Calculated properties

Crystal	Space group	Case	Functional	Remark	Calculated electronic band gap [eV]	experiment
La2PdZnO6	R-3, No. 148	-	DFT (PBEsol)	-	1.48	-
K3Ta2NbO9	P-3m1, No. 164	-	HSE06 hybrid DFT	-	3.24	-
Cd3Zn2S4Se	R3m	-	DD-RSH-CAM+SOC	-	2.05	-
In2SnI4	C2/m, No. 12	-	HSE06 hybrid DFT	-	2.13	-
4H-SiC	P63mc	-1% biaxial strain in the (11-20) plane	HSE06 hybrid DFT	-	3.10	unstrained SiC (4H, P63mc): band gap = 3.2 eV (scanning tunnelling spectroscopy)
Ba2Sr2P2O	I4/mmm	+2% biaxial strain in the (001) plane	HSE06 hybrid DFT	-	1.31	-
CuGaSeTe	Cc	-	GW (G0W0@PBE)	-	0.85	CuGaSeTe (I-42d): band gap = 1.5 eV (film, optical transmittance and reflectance)
SbP3S2Se4	Cm	-	HSE06+D3(BJ)	-	0.55	-
Li2ClI	I-42d	-	evGW0@PBEsol	-	6.82	-
ordered Sn0.75Si0.25O2	P-4m2, No. 115	P = 2.5 GPa	HSE06 hybrid DFT	-	3.04	-
SrCdO2	P4/mmm	on the lattice of SrCaO2	MN12-SX	-	1.34	-
Ga2ZnGeO6	R3, No. 146	-	HSE06 hybrid DFT	-	4.36	-
GaSe2	P1	-	DD-r²SCANH	-	1.70	-
LiBa2AgAs2	P-6m2	-	mBJ	-	0.89	-
Cs2Ac2SeS3	Pm	-	DFT (PBEsol)	-	2.38	-
CuPb2As3	Cc	+1.5% biaxial strain in the (010) plane	HSE06 hybrid DFT	-	0.00	-
Y3CuGa2Al3	P-62m, No. 189	-	SCAN	-	0.00	-
TaRh2Ga	P4/mmm, No. 123	cell parameters taken from VRh2Ga	HSE06 hybrid DFT	-	0.00	-
BaMg2O3	Immm	at 12 GPa	TASK	-	4.65	-
RbMgSb	P4/nmm	at 1.5 GPa	HSE06 hybrid DFT	-	1.68	-
YCoZnAl2	I4mm, No. 107	-	HSE12s	-	0.00	-
SrSnHgO2I2	Cm	-	HSE12s	-	2.81	-
RbCuTe	P-6m2, No. 187	-	GW (G0W0@PBEsol)	-	1.25	-
TiV2Ru	F-43m, No. 216	P = 9 GPa	GW (G0W0@PBEsol)	-	0.00	-
wurtzite BP	P63mc, No. 186	ε_[11-20] = +2%, uniaxial	HSE06 hybrid DFT	-	1.61	unstrained BP (adamantine, F-43m): band gap = 2.0 eV (300 K)
BiScO2S	P4mm, No. 99	-	HSE06 hybrid DFT	-	2.54	-
Cd3SeTe2	C2/c, No. 15	-	HSE06 hybrid DFT	-	0.00	-
CsLiPbF6	P312, No. 149	-	CAM-B3LYP	-	8.74	-
cinnabar (HgS)	P3221, No. 154	-	r2SCAN meta-GGA	doubtful: two programs disagree under PBEsol	1.87	band gap = 2.0 eV
Ba3SrNb2O9	P-3m1, No. 164	ε_[11-20] = +2%, uniaxial	GW (G0W0@HSE06)	-	4.92	-
ordered AlAs0.5Sb0.5	R3m, No. 160	ε_[0001] = +1%, uniaxial	HSE06 hybrid DFT	-	1.10	-
K2NiF4-type Ba2ZrO4	-	P = 12 GPa	B3LYP	-	5.04	-